First-principles data

formula	space group	system	method	remark	result	expt.
GaSc2YN4	C2/m	ε = -3.6% along [001], all other strain components zero	MACE-MPA-0 (machine-learned potential)	-	energy relative to the unstrained cell 18.69 meV/atom; uniaxial stress, positive in tension -14.72 GPa	-
HgS	P63mc	at 12 GPa	RPBE	-	volume 23.6 Å³/atom	HgS (F-43m) at ambient pressure: volume = 25.05 Å³/atom (diffraction)
PdIn2	R3m	-	SevenNet-0 (machine-learned potential)	-	formation energy -0.29 eV/atom	-
ZrSi2N4	R3m	(0001) plane strained biaxially by +3.6%, remaining dimensions unchanged	PET-OMat-S (machine-learned potential)	-	energy relative to the unstrained cell 39.25 meV/atom; mean in-plane stress, positive in tension 14.77 GPa	-
NiPtFe2	I4/mmm	-	DFT-PBEsol	-	resistivity times mean free path, ρλ (in the basal plane) 7.715 10⁻¹⁶ Ω m²; resistivity times mean free path, ρλ (along c) 8.624 10⁻¹⁶ Ω m²	-
Cd2AsI	R3m	at 2 GPa	PET-OMat-S (machine-learned potential)	-	volume 32.6 Å³/atom	-
SnSi3CGe3	Cm	(001)-plane biaxial strain: +3%	GFN1-xTB (tight binding)	-	energy relative to the unstrained cell 14.91 meV/atom; mean in-plane stress, positive in tension 3.834 GPa	-
Ba2SrTi3O9	Cmmm	at 5 GPa	PW91	doubtful	hole mass (harmonic mean over directions) 1.129 m_e	-
LuTaO4	Pnc2	-	DFT-PBE	-	theoretical band gap 3.80 eV	-
TiN	-	-	DFT-PBEsol	without LO-TO splitting	highest zone-center phonon frequency 536 cm-1	-
HfLa2N2Te2	P-6m2	-	DFT-r2SCAN	-	volume 23.3 Å³/atom	-
NbWAl10	P312	+2% biaxial strain in the (0001) plane	PW91	doubtful	density of states within about 0.4 eV of the Fermi level 0.303 states/eV per atom	-